Computed values

Within DFT (PBEsol), CoAgSi2 [Pmn21] (lattice parameters set to CoAgGe2 values) is found to have a density of states N(E) averaged over approximately E_F ± 0.2 eV of 0.424 states/eV per atom. CaAg [Cmcm] was studied in DFT (r2SCAN), where its density of states N(E) averaged over approximately E_F ± 0.2 eV equals 0.563 states/eV per atom and its ⟨v_F⟩ equals 5.854 10⁵ m/s. YS [Fm-3m] (lattice parameters set to ScS values) was studied in DFT-LDA, where its density of states N(E) averaged over approximately E_F ± 0.2 eV equals 0.350 states/eV per atom and its ⟨v_F⟩ equals 10.88 10⁵ m/s. MnCuAsBr [P3m1] (P = 4 GPa) was studied in PW91, where its density of states N(E) averaged over approximately E_F ± 0.2 eV equals 0.489 states/eV per atom, its ⟨v_F⟩ equals 3.195 10⁵ m/s, its spin polarization near E_F equals 1.66 % and its maximum site-projected spin moment equals 3.516 μ_B. NbSi4C5 [Imm2] was studied in DFT (r2SCAN), where its density of states N(E) averaged over approximately E_F ± 0.2 eV equals 0.210 states/eV per atom. Within optB88-vdW, 1T-TiSe2 is found to have a density of states N(E) averaged over approximately E_F ± 0.2 eV of 0.258 states/eV per atom and a ⟨v_F⟩ of 3.248 10⁵ m/s. Within DFT (r2SCAN), AgInSe2 [P4/nmm] is found to have a density of states N(E) averaged over approximately E_F ± 0.2 eV of 0.269 states/eV per atom. WMo [R-3m] (P = 3 GPa) was studied in TPSS, where its density of states N(E) averaged over approximately E_F ± 0.2 eV equals 0.747 states/eV per atom and its ⟨v_F⟩ equals 6.919 10⁵ m/s. rock-salt SiC [Fm-3m] was studied in r2SCAN+D4, where its density of states N(E) averaged over approximately E_F ± 0.2 eV equals 0.099 states/eV per atom. Within PBE+rVV10L, Au6CTe [P-6m2] is found to have a density of states N(E) averaged over approximately E_F ± 0.2 eV of 0.403 states/eV per atom. Within DFT (r2SCAN), NbMoIr6 [P-6m2] is found to have a density of states N(E) averaged over approximately E_F ± 0.2 eV of 0.458 states/eV per atom. SmCo2Al3 [P6/mmm] (+0.5% biaxial strain in the (0001) plane) was studied in DFT (r2SCAN) (remark: doubtful: the run may have ended in a false, metastable or unconverged electronic or spin state), where its density of states N(E) averaged over approximately E_F ± 0.2 eV equals 1.753 states/eV per atom, its spin polarization near E_F equals 37.15 % and its maximum site-projected spin moment equals 5.331 μ_B. Within r2SCAN+rVV10, Ge2SbGaTe5 [P3m1] (-3% biaxial strain in the (0001) plane) is found to have a density of states N(E) averaged over approximately E_F ± 0.2 eV of 0.328 states/eV per atom. Within DFT (PBEsol), HfMoN2 [P-3m1] is found to have a density of states N(E) averaged over approximately E_F ± 0.2 eV of 0.268 states/eV per atom. Ag5CuIn2 [Pmm2] was studied in DFT (r2SCAN), where its density of states N(E) averaged over approximately E_F ± 0.2 eV equals 0.307 states/eV per atom. Cd7Sb [P4/mmm] was studied in DFT (PBE) (remark: doubtful), where its density of states N(E) averaged over approximately E_F ± 0.2 eV equals 0.425 states/eV per atom. Within BLYP, antiperovskite Sc3BIn is found to have a density of states N(E) averaged over approximately E_F ± 0.2 eV of 0.966 states/eV per atom. VCr3Si4 [R3] (+2.4% biaxial strain in the (0001) plane) was studied in DFT (r2SCAN), where its density of states N(E) averaged over approximately E_F ± 0.2 eV equals 0.851 states/eV per atom. Within vdW-DF-cx, HfTaC2 [R-3m] is found to have a density of states N(E) averaged over approximately E_F ± 0.2 eV of 0.278 states/eV per atom and a ⟨v_F⟩ of 7.473 10⁵ m/s. MgSnH3 [Cmcm] (at 4 GPa) was studied in DFT (PBE), where its density of states N(E) averaged over approximately E_F ± 0.2 eV equals 0.161 states/eV per atom. Within DFT (r2SCAN), NiFe [C2/m] (+1.5% equibiaxial strain in (100)) is found to have a density of states N(E) averaged over approximately E_F ± 0.2 eV of 0.736 states/eV per atom, a ⟨v_F⟩ of 3.620 10⁵ m/s, a spin polarization near E_F of -61.38 % and a maximum site-projected spin moment of 2.960 μ_B. In experiments on unstrained NiFe (alloy, Fm-3m), the ordered moment is 2.6 μB (for Fe, neutron diffuse scattering). A freestanding sheet of Ge2CrWTe6 was studied in DFT (PBEsol), where its density of states N(E) averaged over approximately E_F ± 0.2 eV equals 0.764 states/eV per atom, its spin polarization near E_F equals -4.37 % and its maximum site-projected spin moment equals 2.910 μ_B. TaNb3C3 [R3m] (+0.5% equibiaxial strain in (0001)) was studied in DFT (PBE), where its density of states N(E) averaged over approximately E_F ± 0.2 eV equals 0.355 states/eV per atom, its ΔE vs. the undeformed cell equals 1.032 meV atom⁻¹ and its mean in-plane stress (negative in compression) equals 2.630 GPa. B2 RhAl was studied in WC, where its density of states N(E) averaged over approximately E_F ± 0.2 eV equals 0.257 states/eV per atom and its ⟨v_F⟩ equals 5.819 10⁵ m/s. Within LDA+SOC, InGaAsSb [P3m1] is found to have a density of states N(E) averaged over approximately E_F ± 0.2 eV of 0.114 states/eV per atom. AgGaTe2 [C2/m] (lattice parameters set to AuGaTe2 values) was studied in DFT (r2SCAN), where its density of states N(E) averaged over approximately E_F ± 0.2 eV equals 0.473 states/eV per atom and its ⟨v_F⟩ equals 6.566 10⁵ m/s. Within rev-vdW-DF2, GaAl3 [C2/m] is found to have a density of states N(E) averaged over approximately E_F ± 0.2 eV of 0.410 states/eV per atom. Pd6GeSi2 [P-62m] (+0.5% axial strain in the [11-20] direction) was studied in DFT (PBEsol), where its density of states N(E) averaged over approximately E_F ± 0.2 eV equals 0.224 states/eV per atom, its ΔE vs. the undeformed cell equals 0.113 meV atom⁻¹ and its longitudinal stress in uniaxial tension (+) or compression (−) equals 0.512 GPa. Within DFT (PBEsol), LiZnAuSn [F-43m] (lattice parameters set to LiScAuSn values) is found to have a density of states N(E) averaged over approximately E_F ± 0.2 eV of 0.263 states/eV per atom and a ⟨v_F⟩ of 10.27 10⁵ m/s. Within DFT (PBE), RuRh [C2/m] (+0.8% equibiaxial strain in (100)) is found to have a density of states N(E) averaged over approximately E_F ± 0.2 eV of 1.210 states/eV per atom, a ⟨v_F⟩ of 4.866 10⁵ m/s, a ΔE vs. the undeformed cell of 3.344 meV atom⁻¹ and a mean in-plane stress (negative in compression) of 4.981 GPa. Within DFT (PBE), NiSi [Pmmn] (+1% axial strain in the [010] direction) is found to have a density of states N(E) averaged over approximately E_F ± 0.2 eV of 0.276 states/eV per atom and a ⟨v_F⟩ of 5.760 10⁵ m/s. NbMo2 [P-3m1] (+1.2% biaxial strain in the (0001) plane) was studied in rSCAN, where its density of states N(E) averaged over approximately E_F ± 0.2 eV equals 0.515 states/eV per atom.